Computed values

PBEsol gives UPtSn [P$\bar{6}$2m] a lattice constant a of 7.301 Å, a lattice constant c of 4.144 Å, a density of 14.37 g/cm³, a mean distance to the nearest neighbour of 2.854 Å, a shortest distance from Sn to its first shell of neighbours of 2.769 Å and a longest distance from Sn to its first shell of neighbours of 2.781 Å.
r2SCAN gives Ba$_2$CoZnO$_2$S$_2$ [P3m1] a lattice constant a of 4.052 Å, a lattice constant c of 11.90 Å, a density of 4.861 g/cm³, a mean distance to the nearest neighbour of 2.173 Å, a shortest distance from O to its first shell of neighbours of 1.844 Å and a longest distance from O to its first shell of neighbours of 1.885 Å.
r2SCAN gives VNi$_7$Ge$_2$ [I4/mmm] (at 6 GPa) a lattice constant a of 3.527 Å, a lattice constant c of 19.13 Å, a density of 8.473 g/cm³, a mean distance to the nearest neighbour of 2.363 Å, a shortest distance from Ni to its first shell of neighbours of 2.325 Å and a longest distance from Ni to its first shell of neighbours of 2.494 Å.
r2SCAN gives monoclinic LaTaO$_4$ a lattice constant a of 7.676 Å, a lattice constant b of 5.576 Å, a lattice constant c of 7.818 Å, a density of 7.771 g/cm³, a mean distance to the nearest neighbour of 2.032 Å and a β of the conventional cell of 101.3 °. Experimentally, it has a = 7.63, b = 5.579, c = 7.822 Å (monoclinic P21/c, ceramic, 303 K, powder diffraction, on the paper's own axes).
PBE gives Ti$_3$RuFe$_2$Ge$_3$ [Ima2] a lattice constant a of 7.095 Å, a lattice constant b of 11.00 Å and a lattice constant c of 6.507 Å.
r2SCAN+D3(BJ) gives Bi3Se4 [R-3m] (at 1.5 GPa) a lattice constant a of 4.304 Å, a lattice constant c of 36.57 Å, a density of 8.007 g/cm³, a mean distance to the nearest neighbour of 2.891 Å, a shortest distance from Se to its first shell of neighbours of 2.842 Å and a longest distance from Se to its first shell of neighbours of 3.132 Å. Experimentally, Bi3Se4 (R-3m) at ambient pressure has a = 4.29, c = 41.1 Å.
r2SCAN gives In7N3Sb2As2 [P1] (at 1.5 GPa) a lattice constant a of 6.931 Å, a lattice constant b of 6.943 Å, a lattice constant c of 6.969 Å, a density of 6.425 g/cm³, a mean distance to the nearest neighbour of 2.359 Å and a shortest distance from In to its first shell of neighbours of 2.193 Å.
HSE06 gives Cu2AlGaSSe3 [P1] a lattice constant a of 5.565 Å, a lattice constant b of 5.582 Å, a lattice constant c of 6.718 Å, a density of 4.821 g/cm³ and a mean distance to the nearest neighbour of 2.338 Å.
PBEsol gives Fe$_2$MnPd [Fm$\bar{3}$m] (at 10 GPa) (remark: doubtful) a lattice constant a of 5.729 Å, a density of 9.647 g/cm³, a mean distance to the nearest neighbour of 2.481 Å, a shortest distance from Pd to its first shell of neighbours of 2.481 Å, a longest distance from Pd to its first shell of neighbours of 2.481 Å and a change in volume of -5.052 %.
r2SCAN predicts that NbAl6 [C2/m] has a lattice constant a of 9.550 Å, a lattice constant b of 2.842 Å, a lattice constant c of 8.557 Å, a density of 3.699 g/cm³, a mean distance to the nearest neighbour of 2.766 Å and a β of the conventional cell of 99.91 °.
r2SCAN predicts that GeSi4C [Imm2] (+2.4% uniaxial strain along [010]) has a lattice constant a of 3.630 Å, a lattice constant b of 11.16 Å, a lattice constant c of 5.087 Å, a density of 3.176 g/cm³, a mean distance to the nearest neighbour of 2.081 Å and a shortest distance from Si to its first shell of neighbours of 1.908 Å.
PBEsol predicts that Ba$_2$Cu$_3$O$_5$ [Cmmm] has a lattice constant a of 3.963 Å, a lattice constant b of 19.39 Å, a lattice constant c of 3.809 Å, a density of 6.187 g/cm³ and a mean distance to the nearest neighbour of 2.070 Å.